Simulation summary

eta-Cu2In, at 2.5 GPa
functional: LDA
electronic DOS in a window of about ±0.2 eV centered on the Fermi energy: 0.192 states/eV per atom

ordered Sn0.5Ge0.5Te, sheet, ε_biax = +1% in plane
functional: LDA
remark: doubtful
ionization potential: 4.22 eV

Si3H in P-3m1, biaxially strained by +2% in the (0001) plane
functional: rev-vdW-DF2
cell volume per atom: 18.6 Å³/atom

In4NI in P3m1
functional: LDA
formation energy from the elements: -0.01 eV atom⁻¹

CsMgF3 in Pm-3m
functional: PBEsol
orientationally averaged effective hole mass (harmonic average): 1.247 m_e

ordered Hg0.5Zn0.5Te in R-3m
functional: r2SCAN
D_calc: 8.346 g/cm³
average distance from each atom to its closest neighbor: 2.913 angstrom
lattice parameter along the a axis: 4.170 angstrom
mean bond length between the Hg site and its 6 nearest neighbours: 3.062 angstrom

TaNbO5 in Pm, uniaxially strained by -1% along [001]
functional: LDA
cell volume per atom: 13.3 Å³/atom

InGa2P2As in Imm2, uniaxially strained by +1.2% along [100]
functional: PBEsol
cell volume per atom: 22.7 Å³/atom

ordered Ge0.875Si0.125 in P3m1
functional: LDA
cell volume per atom: 21.9 Å³/atom

ordered In0.25Ga0.75S in P3m1, biaxially strained by -1% in the (0001) plane
functional: r2SCAN+rVV10
orientationally averaged effective hole mass (harmonic average): 0.470 m_e
strain energy: 2.169 meV atom⁻¹
mean in-plane stress σ∥ (positive = tensile): -1.447 GPa

ordered Mg0.5Cd0.5S in R3m, biaxially strained by -1.5% in the (10-10) plane
functional: PBEsol
lowest zone-centre optic mode frequency (negative when imaginary): 54.81 cm⁻¹
average ε∞: 5.083
directionally averaged long-wavelength refractive index: 2.255

ordered Hg0.5Cd0.5Se0.5Te0.5 in Pmm2
functional: Stillinger-Weber (force field)
cell volume per atom: 30.8 Å³/atom

HfWO5 in Pmn21, +1% biaxial strain in the (010) plane
functional: PBEsol
computed smallest direct gap: 0.848 eV

In4NPAs2 in Cm
functional: WC
computed energy gap: 0.00 eV

ordered GaP0.25As0.75 in I-42m
functional: PBE+D3(BJ)
formation energy from the elements: -0.35 eV atom⁻¹

Na3ClI2 in P-3m1
functional: LDA
remark: without LO-TO splitting
top zone-centre optical mode: 212 cm⁻¹

PbHgS2 in P3m1
functional: r2SCAN+rVV10
average electron effective mass: 0.21 m_e

ordered PbZr0.5Ti0.5O3 in P4mm, biaxially strained by -1.2% in the (001) plane
functional: PET-OMat-S (machine-learned potential)
strain energy: 0.729 meV atom⁻¹
mean in-plane stress σ∥ (positive = tensile): -0.645 GPa

PbGe7 in P3m1
functional: r2SCAN
remark: doubtful: it includes the strain energy of another functional's geometry
formation energy from the elements: 0.11 eV atom⁻¹

ScPO4 (scandium(III) phosphate) in I-4, constrained to the AlPO4 lattice
functional: r2SCAN
computed smallest direct gap: 6.120 eV

HfZr2Nb2N5 in R3m
functional: r2SCAN
lattice parameter along the a axis: 3.186 angstrom
cell parameter along the c axis: 38.96 angstrom
D_calc: 8.972 g/cm³
average distance from each atom to its closest neighbor: 2.237 angstrom
smallest first-neighbour distance of hafnium: 2.217 angstrom
first-shell Hf bond distance (max.): 2.249 angstrom

PdPtNi2Si4 in Pm, uniaxially strained by +4.5% along [010]
functional: LDA+SOC
electronic DOS in a window of about ±0.2 eV centered on the Fermi energy: 0.257 states/eV per atom

In2PI in P-6m2
functional: HSE06
computed smallest direct gap: 1.262 eV

antifluorite dilithium sulfide
functional: PBE
static dielectric constant: 7.8

LiNbS2 in P-6m2
functional: PBEsol
electronic DOS in a window of about ±0.4 eV centered on the Fermi energy: 0.327 states/eV per atom

Sr2BiNbO6 in Pmm2
functional: PBE
remark: doubtful: it includes the strain energy of another functional's geometry
formation energy from the elements: -2.50 eV atom⁻¹

ordered NaI0.75Cl0.25 in Pm-3m
functional: PET-MAD-S 1.6+D3(BJ) (machine-learned potential)
bulk elastic modulus: 21 GPa

ordered In0.25Ga0.75Se0.75S0.25 in P3m1, biaxially strained by -1.2% in the (0001) plane
functional: LDA
orientationally averaged effective hole mass (harmonic average): 0.218 m_e

SnPbSe2 in P4/mmm
functional: LDA
computed energy gap: 0.00 eV

Sr2MgReO6 in Fm-3m
functional: SevenNet-l3i5 (machine-learned potential)
cell volume per atom: 12.7 Å³/atom
experimental value: Sr2MgReO6 (I4/mmm): volume = 12.30 Å³/atom (diffraction)

AuBe in R-3m
functional: PET-MAD-S 1.6 (machine-learned potential)
remark: doubtful: it relaxed to a cell whose proportions differ from the given one's by over 8%
formation energy from the elements: 0.09 eV atom⁻¹

3C-carborundum
functional: rSCAN
computed energy gap: 1.74 eV
experimental value: band gap = 2.3 eV